DFT results

At the MACE-MPA-0+D3(BJ) (machine-learned potential) level, a plutonium-on-uranium substitution in α-H2O4U (1 in 8) shows a substitution energy E_sub of 2.1 eV.
According to DFT-HSE06, a (110) slab of Sr2OsH6 (strontium osmium hydride) in Fm-3m (8.0 Å film) has an IP of 4.4 eV.
At the DFT-HSE06 level, Ir8AgPtCu2 intermetallic in Imm2 shows a formation energy per atom of 0.3 eV per atom.
At the GAM level, a neutral platinum-on-tantalum antisite (site 1 of 2) in TaPt intermetallic in Pmma (24-atom cell) shows a density of states within about 0.4 eV of the Fermi energy of 0.674 states/eV per atom.
According to SOGGA, V3NiPt in Cmcm has a volume per atom of 13 Å³/atom.
According to DFT-HSE06, a (10-10) slab of Sc2CoAl3 intermetallic in P6_3/mmc (9.1 Å film) has a density of states within about 0.2 eV of the Fermi energy of 0.486 states/eV per atom.
At the DD-r2SCANH level, a palladium-on-zinc substitution in zinc metavanadate in C2 (1 in 4) (remark: doubtful: this method may have relaxed the cell to another structure than the given one) shows a computed largest energy gap near the Fermi level of 3.365 eV and a computed energy gap between occupied and unoccupied states of 3.365 eV. Measurements on undoped ZnV2O6 (C2/m) find a band gap of 2.09 eV (powder, diffuse reflectance).
At the DFT-PBEsol level, AgAlSSe in I2_12_12_1 (remark: doubtful: the cell is unstable against strain in DFT) shows a Voigt–Reuss–Hill shear modulus of 15.38 GPa, an E_VRH of 42.86 GPa, a Voigt-Reuss-Hill Poisson ratio ν_VRH of 0.393, a polycrystalline longitudinal sound velocity of 4.369 km/s, a S-wave velocity of the polycrystalline material of 1.832 km/s and a θD^el of 219.2 K.